First-principles data

When rhombohedral SnZn₃Se₄ (R3m) is calculated with CAM-B3LYP, the calculated lowest direct band-gap energy E_dir is 3.905 eV.

When KAuC2 (P42/mmc) (-2.4% biaxial strain in the (001) plane) is calculated with HISS, the calculated lowest direct band-gap energy E_dir is 2.980 eV.

When PbCd2ZnSe4 (Pm) is calculated with DFT (LDA), the calculated lowest direct band-gap energy E_dir is 1.091 eV.

We ran DD-r2SCANH on ZnPb2Br5Cl (Cm) and found that its calculated lowest direct band-gap energy E_dir is 5.000 eV.

When orthorhombic Ba₂ZnO₃ (Immm) is calculated with hybrid DFT (HSE06), the calculated lowest direct band-gap energy E_dir is 3.638 eV.

When rhombohedral B₂NP (R3m) (ε_biax = +0.75% in the (0001) plane) is calculated with DFT (PBEsol), the calculated lowest direct band-gap energy E_dir is 1.275 eV.

When rhombohedral GaAl₃BP₅ (R3m) ((0001) in-plane biaxial strain of +2%, no out-of-plane cell relaxation) is calculated with vdW-DF-cx, the calculated lowest direct band-gap energy E_dir is 0.836 eV.

When α-lead(II) oxide (ε_biax = +1.5% in the (110) plane) is calculated with B3PW91, the calculated lowest direct band-gap energy E_dir is 3.527 eV. In experiments on unstrained PbO (P4/nmm), the smallest direct gap is 2.84 eV (300 K, optical absorption).

We ran DD-r2SCANH on BaO3 (Aea2) and found that its calculated lowest direct band-gap energy E_dir is 6.166 eV.

We ran DD-RSH-CAM+SOC on Pb4GeS4Se (R3m) (on the lattice of Pb4SnS4Se) and found that its calculated lowest direct band-gap energy E_dir is 0.600 eV.

When hexagonal KAgF₂ (P6₃/mmc) is calculated with hybrid DFT (HSE06), the calculated lowest direct band-gap energy E_dir is 4.065 eV and the directionally averaged hole effective mass (harmonic mean) is 5.142 m₀.

When half-Heusler titanium cobalt antimonide (-3% [110] uniaxial strain, lateral dimensions fixed) is calculated with DFT (r2SCAN), the calculated lowest direct band-gap energy E_dir is 1.908 eV.